First-principles data

DFT-PBEsol run on β-PdZn (space group P4/mmm) finished: lattice parameter a = 2.866 Å, unit-cell parameter c = 3.344 Å, ρ_calc = 10.38 g/cc, avg. NN distance r_NN = 2.627 Å, shortest center-to-vertex distance in the Pd coordination polyhedron = 2.627 Å, distance from Pd to its farthest first-shell neighbor = 2.866 Å [observed: a = 2.899, c = 3.346 Å (diffraction)]
MACE-MPA-0+D3(BJ) (machine-learned potential) run on CSiO4 (space group F-43m) (remark: without LO-TO splitting) finished: ω_max(Γ) = 1309 cm⁻¹
DFT (LDA) run on zinc-blende GaP (space group F-43m), -1% biaxial strain in the (110) plane finished: electron band mass = 0.33 mₑ [observed: unstrained GaP (zincblende, F-43m): electron mass = 0.35 m_e (X minimum)]
DFT-PBEsol run on HfIn3N4 (space group Pm-3m) (remark: without LO-TO splitting) finished: ω_max(Γ) = 464 cm⁻¹